DFT results

We ran r2SCAN meta-GGA on ZrAu2Zn6 (space group C2/m) and found that its Au NQCC (absolute value) is 175 MHz and its highest-frequency Au NQR line is 95.9 MHz. When MnNbS4 (space group P2/m) is calculated with r²SCAN + spin-orbit coupling, the μ_orb of Nb (spins ∥ [1 0 0.64]) is -0.007 Bohr magnetons. We ran HSE06 + spin-orbit coupling on Al₂BiSe₄ (space group No. 126) and found that its intrinsic S at 900 K is 60 μV/K. We ran r2SCAN meta-GGA on Fe₀.₇₈Zr₀.₁B₀.₁₂ metallic glass (remark: a learned potential made the glass; the density missed its lab check) and found that its E is 123.240 GPa, its mean coordination by solid-angle shells is 12.305 and its mean bond length by solid-angle shells is 2.586 Å. When Ge₂PtZr₂ (space group No. 127) is calculated with r2SCAN meta-GGA, the asymmetry parameter of the electric field gradient at Zr is 0.18, the zz component of the Pt electric-field-gradient tensor in its principal axis system is -10.4 ×10²¹ V/m² and the asymmetry parameter of the electric field gradient at Pt is 0.00. We ran r²SCAN + spin-orbit coupling on MoS₄V (space group No. 187) and found that its MCA constant is -0.20 MJ/m³. We ran r²SCAN + spin-orbit coupling on CuSe₄TiZr (space group No. 74) and found that its MCA constant is 0.022 MJ/m³ and its magnetic anisotropy energy (MAE) is 0.021 meV per magnetic atom. When CdSb-type SbZn is calculated with revTPSS, the unit cell dimension a is 6.153 Å, the b-axis length is 7.688 Å and the c lattice constant is 8.035 Å. In the lab, it shows a = 6.162 Å (orthorhombic SbZn, single crystal, 9 K, single-crystal XRD, on the paper's own axes). We ran r2SCAN meta-GGA on Al₄Ga₂IrLa (space group No. 123) and found that its zz component of the Ir electric-field-gradient tensor in its principal axis system is 7.52 ×10²¹ V/m² and its asymmetry parameter of the electric field gradient at Ir is 0.00. We ran r²SCAN+rVV10 with HSE06 band edges on the Bi₄Si₃O₁₂(110) [I4̄3d]/AlSb(110) [F4̄3m] heterointerface (remark: this method missed its lab check) and found that its ΔE_c (Bi₄Si₃O₁₂ relative to AlSb) is 0.82 eV. We ran r²SCAN + spin-orbit coupling on electrons in NaNbSe2 (space group P63/mmc) (remark: The undoped crystal's own electrons and holes change the coefficient by 10 μV/K or more up to 10¹⁸ per cm³ at 600 K and up to 10¹⁹ at 900 K, and the second set's often at heavier doping and lower temperature too. Those values hang on the gap, and on giving electrons and holes the same relaxation time. r2SCAN usually makes a gap too narrow. HSE06 gives these bands a gap of 0.97 eV) and found that its thermoelectric power (TEP) at 900 K with doping of 1e+18 per cubic centimetre is -173 μV/K. When Ba6AgBi2I3 (space group C2/m) is calculated with r²SCAN+rVV10, the ρλ figure of merit along the worst transport axis is 213 ×10⁻¹⁶ Ω m². We ran r²SCAN with HSE06 band edges on La on the Ca site in Ca₂LaNbO₆ (space group No. 146) (3a site (0, 0, 0), most favorable growth conditions for the defect) (remark: further charges may be stable) and found that its formation energy at the VBM for charge state 0 is 1.09 eV. When substitutional Mg on the Ga site in GaO₄V (space group No. 12) (under the most favorable growth conditions for the defect) is calculated with r²SCAN with HSE06 band edges (remark: further charges may be stable), the E_form (E_F at midgap) is 1.10 eV. When substitutional vanadium on the Ta site in wolframite-type GaO₄Ta (under the most favorable growth conditions for the defect) is calculated with r²SCAN with HSE06 band edges (remark: further charges may be stable), the formation energy at the VBM for charge state +4 is -2.22 eV, the formation energy at the VBM for charge state +3 is -1.76 eV, the formation energy at the VBM for charge state +2 is -1.09 eV, the formation energy at the VBM for charge state +1 is -0.36 eV and the formation energy at the VBM for charge state 0 is 0.58 eV. We ran r²SCAN + spin-orbit coupling on Co₂Mn₃ (space group No. 166) and found that its MCA constant is -1.12 MJ/m³ and its magnetic anisotropy energy (MAE) is -0.086 meV per magnetic atom.